Computed values

Crystal & Space group & Theory & Result & lab value \\
\hline
CuErO2 & R-3m & r²SCAN+U & maximum phonon frequency ω_max at the Gamma point (no NAC) 677 cm-1; relative contribution of the strongest band to the total infrared intensity 63 %; integrated intensity of the strongest infrared band 1307 km/mol per formula unit; total integrated infrared absorption intensity per unit volume 35.15 km/mol per Å³; ν (strongest IR line) 319 cm-1 & - \\
rock salt AgCl & Fm-3m & r2SCAN meta-GGA & maximum phonon frequency ω_max at the Gamma point (no NAC) 115 cm-1; relative contribution of the strongest band to the total infrared intensity 100 %; integrated intensity of the strongest infrared band 217 km/mol per formula unit; total integrated infrared absorption intensity per unit volume 5.09 km/mol per Å³; ν (strongest IR line) 115 cm-1 & highest zone-centre phonon = 105 cm⁻¹ (290 K, far-infrared reflection) \\
GaLaGeH & P3m1 & r2SCAN meta-GGA & maximum phonon frequency ω_max at the Gamma point (no NAC) 921 cm-1; lowest optical phonon frequency 107 cm-1; frequency of La vibrating in phase with its periodic images 89 cm-1 & - \\
Y5Ga2Pb13 & Pmm2 & r2SCAN meta-GGA & maximum phonon frequency ω_max at the Gamma point (no NAC) 163 cm-1; lowest optical phonon frequency 11 cm-1; frequency of Y vibrating in phase with its periodic images 112 cm-1 & - \\
BaCo(SO4)2 & R-3 & PBEsol+U & maximum phonon frequency ω_max at the Gamma point (no NAC) 1131 cm-1; ν (strongest IR line) 1072 cm-1; relative contribution of the strongest band to the total infrared intensity 53 %; integrated intensity of the strongest infrared band 3823 km/mol per formula unit; total integrated infrared absorption intensity per unit volume 48.27 km/mol per Å³ & - \\
DyPaNi2B8 & I4/mmm & r2SCAN meta-GGA & maximum phonon frequency ω_max at the Gamma point (no NAC) 1122 cm-1; lowest optical phonon frequency 110 cm-1; RMS phonon frequency 549 cm-1 & - \\
alpha-PdCl2 & Pnnm & r2SCAN meta-GGA & maximum phonon frequency ω_max at the Gamma point (no NAC) 328 cm-1; relative contribution of the strongest band to the total infrared intensity 88 %; integrated intensity of the strongest infrared band 188 km/mol per formula unit; total integrated infrared absorption intensity per unit volume 2.91 km/mol per Å³; ν (strongest IR line) 322 cm-1 & - \\
Zn11Pt6Sc2 & R-3m & r2SCAN meta-GGA & maximum phonon frequency ω_max at the Gamma point (no NAC) 266 cm-1; lowest optical phonon frequency -19 cm-1 & - \\
LaSmTa2O8 & P2 & r2SCAN meta-GGA & maximum phonon frequency ω_max at the Gamma point (no NAC) 802 cm-1; Raman efficiency of the most intense line between 120 and 400 cm⁻¹ 80.3 10⁻⁹ per cm and steradian; fraction of the full spectrum's integrated Raman intensity due to the strongest line from 120 to 400 cm⁻¹ 10 %; Raman efficiency summed over all non-longitudinal modes between 120 and 400 cm⁻¹ 312.0 10⁻⁹ per cm and steradian & - \\
Mo2BiRbO8 & P-3m1 & r2SCAN meta-GGA & maximum phonon frequency ω_max at the Gamma point (no NAC) 958 cm-1 & - \\
ScRu2Si2 & I4/mmm & r2SCAN meta-GGA & maximum phonon frequency ω_max at the Gamma point (no NAC) 463 cm-1; lowest optical phonon frequency 137 cm-1; frequency of Sc vibrating in phase with its periodic images 133 cm-1 & - \\
Y9Ba2P8 & R-3m & r²SCAN+rVV10 & maximum phonon frequency ω_max at the Gamma point (no NAC) 323 cm-1; lowest optical phonon frequency 15 cm-1; frequency of Ba vibrating in phase with its periodic images 40 cm-1 & - \\
delafossite CuYO2 & R-3m & r²SCAN+U & maximum phonon frequency ω_max at the Gamma point (no NAC) 667 cm-1; relative contribution of the strongest band to the total infrared intensity 63 %; integrated intensity of the strongest infrared band 1444 km/mol per formula unit; total integrated infrared absorption intensity per unit volume 37.17 km/mol per Å³; ν (strongest IR line) 326 cm-1 & - \\
BiAl2InSb2 & P-4m2 & r²SCAN+rVV10 & maximum phonon frequency ω_max at the Gamma point (no NAC) 324 cm-1; ν (strongest IR line) 298 cm-1; relative contribution of the strongest band to the total infrared intensity 43 %; integrated intensity of the strongest infrared band 478 km/mol per formula unit; total integrated infrared absorption intensity per unit volume 5.76 km/mol per Å³ & - \\
Li2LaY2Ga & P4/mmm & r2SCAN meta-GGA & maximum phonon frequency ω_max at the Gamma point (no NAC) 313 cm-1; lowest optical phonon frequency 55 cm-1; frequency of La vibrating in phase with its periodic images 65 cm-1 & - \\
SnAu11Ba & C2/m & r2SCAN meta-GGA & maximum phonon frequency ω_max at the Gamma point (no NAC) 202 cm-1; lowest optical phonon frequency -30 cm-1 & - \\
Tb3YN2 & P63/mmc & r2SCAN meta-GGA & maximum phonon frequency ω_max at the Gamma point (no NAC) 441 cm-1; lowest optical phonon frequency 21 cm-1; frequency of Y vibrating in phase with its periodic images 65 cm-1 & - \\
ThInKCl6 & P-62c & r²SCAN+rVV10 & maximum phonon frequency ω_max at the Gamma point (no NAC) 262 cm-1; Raman shift of the most intense peak 262 cm-1; dS/dΩ of the strongest Raman line with ω > 50 cm⁻¹ 344.7 10⁻⁹ per cm and steradian; area fraction of the strongest peak in the Raman spectrum 29 %; total Raman efficiency S_tot for shifts above 50 cm⁻¹ without LO lines 1191.4 10⁻⁹ per cm and steradian & - \\
SmScO3 & Pnma & r2SCAN meta-GGA & maximum phonon frequency ω_max at the Gamma point (no NAC) 668 cm-1; Raman efficiency of the most intense line between 120 and 400 cm⁻¹ 37.6 10⁻⁹ per cm and steradian; fraction of the full spectrum's integrated Raman intensity due to the strongest line from 120 to 400 cm⁻¹ 9 %; Raman efficiency summed over all non-longitudinal modes between 120 and 400 cm⁻¹ 186.6 10⁻⁹ per cm and steradian & highest zone-centre phonon = 665 cm⁻¹ (295 K, polarized Raman) \\
GaScCu2O4 & P-3m1 & r²SCAN+U & maximum phonon frequency ω_max at the Gamma point (no NAC) 751 cm-1; relative contribution of the strongest band to the total infrared intensity 52 %; integrated intensity of the strongest infrared band 2634 km/mol per formula unit; total integrated infrared absorption intensity per unit volume 53.57 km/mol per Å³; ν (strongest IR line) 382 cm-1 & - \\
spinel Rh2MnO4 & - & r²SCAN+U & maximum phonon frequency ω_max at the Gamma point (no NAC) 602 cm-1 & - \\
Mo4Y2O15 & P21/c & r2SCAN meta-GGA & maximum phonon frequency ω_max at the Gamma point (no NAC) 985 cm-1; position of the strongest Raman peak between 700 and 1400 cm⁻¹ 971 cm-1; Raman efficiency of the most intense line between 700 and 1400 cm⁻¹ 309.3 10⁻⁹ per cm and steradian; fraction of the full spectrum's integrated Raman intensity due to the strongest line from 700 to 1400 cm⁻¹ 27 %; Raman efficiency summed over all non-longitudinal modes between 700 and 1400 cm⁻¹ 582.0 10⁻⁹ per cm and steradian & - \\
Ni2Sm2Ca & R-3m & r2SCAN meta-GGA & maximum phonon frequency ω_max at the Gamma point (no NAC) 287 cm-1; lowest optical phonon frequency 52 cm-1; frequency of Ca vibrating in phase with its periodic images 75 cm-1 & - \\
Ac3C4 & Cmmm & r2SCAN meta-GGA & maximum phonon frequency ω_max at the Gamma point (no NAC) 1106 cm-1; lowest optical phonon frequency 79 cm-1; RMS phonon frequency 492 cm-1 & - \\
In2Pt2Sc & P63/mmc & r2SCAN meta-GGA & maximum phonon frequency ω_max at the Gamma point (no NAC) 163 cm-1; lowest optical phonon frequency 32 cm-1; frequency of Sc vibrating in phase with its periodic images 145 cm-1 & - \\
TiMgO2F2 & Cmmm & r2SCAN meta-GGA & maximum phonon frequency ω_max at the Gamma point (no NAC) 744 cm-1 & - \\
V2SnO7 & Pa-3 & r2SCAN meta-GGA & maximum phonon frequency ω_max at the Gamma point (no NAC) 1055 cm-1; position of the strongest Raman peak between 700 and 1400 cm⁻¹ 1023 cm-1; Raman efficiency of the most intense line between 700 and 1400 cm⁻¹ 173.8 10⁻⁹ per cm and steradian; fraction of the full spectrum's integrated Raman intensity due to the strongest line from 700 to 1400 cm⁻¹ 28 %; Raman efficiency summed over all non-longitudinal modes between 700 and 1400 cm⁻¹ 302.8 10⁻⁹ per cm and steradian & - \\
Ti4Sc7N12 & P-1 & r2SCAN meta-GGA & maximum phonon frequency ω_max at the Gamma point (no NAC) 678 cm-1 & - \\
GaPr4La2Li2 & I4/mmm & r2SCAN meta-GGA & maximum phonon frequency ω_max at the Gamma point (no NAC) 289 cm-1; lowest optical phonon frequency 35 cm-1; frequency of La vibrating in phase with its periodic images 65 cm-1 & - \\
SiO2 & C2/c & r2SCAN meta-GGA & maximum phonon frequency ω_max at the Gamma point (no NAC) 1237 cm-1; relative contribution of the most intense infrared peak in the range 770–1250 cm⁻¹ to the total intensity of the whole spectrum 15 %; integrated intensity of the strongest infrared band in the 770–1250 cm⁻¹ region 392 km/mol per formula unit; total IR intensity per unit volume between 770 and 1250 cm⁻¹ 56.02 km/mol per Å³; position of the strongest infrared absorption line in the range 770 to 1250 cm⁻¹ 1099 cm-1 & SiO2 (P42/mnm): highest zone-centre phonon = 966.2 cm⁻¹ (Raman) \\
CaPr2ErZn2 & P4/mmm & r2SCAN meta-GGA & maximum phonon frequency ω_max at the Gamma point (no NAC) 136 cm-1; lowest optical phonon frequency 51 cm-1; frequency of Ca vibrating in phase with its periodic images 95 cm-1 & - \\
CdLi2Br4 & Cmmm & r²SCAN+rVV10 & maximum phonon frequency ω_max at the Gamma point (no NAC) 307 cm-1; position of the strongest Raman peak between 120 and 400 cm⁻¹ 152 cm-1; Raman efficiency of the most intense line between 120 and 400 cm⁻¹ 280.9 10⁻⁹ per cm and steradian; fraction of the full spectrum's integrated Raman intensity due to the strongest line from 120 to 400 cm⁻¹ 63 %; Raman efficiency summed over all non-longitudinal modes between 120 and 400 cm⁻¹ 358.5 10⁻⁹ per cm and steradian & - \\